HSE run on Sc2S3 [R-3c], (10-10) surface, 5.5 Å film finished: calculated smallest direct gap = 2.875 eV; vs observed: bulk Sc2S3 (Fddd): band gap = 2.53 eV (powder, diffuse reflection spectroscopy)
HSE run on LiFeAl2O6 [C2/m], Ru substituting for Fe, 1 in 5 (remark: not the ground state) finished: length of lattice vector a = 4.856 Å, unit-cell parameter b = 8.434 Å, lattice constant c = 5.438 Å, mean distance between the dopant and its 6 nearest neighbours = 1.933 Å, atomic volume change ΔΩ/Ω_0 = 1.727 %
r²SCAN run on rhombohedral Ti3Mo2 [No. 166], (0001)-oriented surface, d_slab = 18.3 Å finished: specific surface energy = 2.45 J/m^2
PET-OMAD-S (machine-learned potential) run on orthorhombic Ru5AuGa6 [No. 71] finished: min. optical phonon freq. at Γ (imag. as negative) = 89.11 1/cm
HSE12s run on calcium hexafluorotitanate, slab model of the (001) surface, ~8 Å thick, outermost F replaced by Br finished: E_vac − E_CBM = 4.41 eV
EAM (force field) run on monoclinic Cu2Co8Ni [No. 12] finished: Debye temperature from elastic wave velocities = 401.6 K
r2SCAN+rVV10 run on tetragonal La2Ni3AlGe4 [No. 115] finished: heat of formation = -0.73 eV atom⁻¹
GGA-PBEsol run on tetragonal PtIn6 [No. 123], neutral V_{In} (site 1 of 3), Pt-rich limit, 28-atom supercell finished: formation enthalpy = -0.02 eV
GGA-PBEsol run on monoclinic Na4TaNb3Se6Te2 [No. 8] finished: average distance from Nb to its 6 nearest neighbors = 2.642 Å, average distance from Ta to its 6 nearest neighbors = 2.683 Å
r²SCAN run on Ag3InGa3 [P63/mmc], (0001) surface, 7.1 Å film finished: work function = 4.28 eV
r²SCAN run on Hf5N4 [R-3m], Ta substituting for Hf (site 1 of 3), 1 in 20 (remark: doubtful: the average over energy may be far from the value at the Fermi level itself, and can even change the other way) finished: DOS within ~0.4 eV of E_F = 0.402 states/eV per atom
HSE run on hexagonal Sc2S [No. 194], (10-10)-oriented surface, d_slab = 5.9 Å finished: work function = 3.33 eV
r²SCAN run on trigonal Cs2LiCrI6 [No. 164], neutral O_{i}, 30-atom host supercell, chemical potentials taken from the elemental phases finished: formation enthalpy = 1.94 eV
BLYP run on Mg2ZnO3, slab model of the (001) surface, roughly 13 Å in thickness, a {100} face of the cubic parent, outermost zinc substituted with cadmium finished: E_vac − E_CBM = 2.10 eV
GGA-PBEsol run on rhombohedral CuGePS [No. 160], (11-20)-oriented surface, d_slab = 9.3 Å finished: ionization potential = 5.03 eV
HSE run on YInO3 [P63cm], P substituting for O (site 3 of 4), 1 in 18 finished: length of lattice vector a = 6.346 Å, lattice constant c = 12.60 Å, mean distance between the dopant and its 4 nearest neighbours = 2.649 Å, atomic volume change ΔΩ/Ω_0 = 4.506 %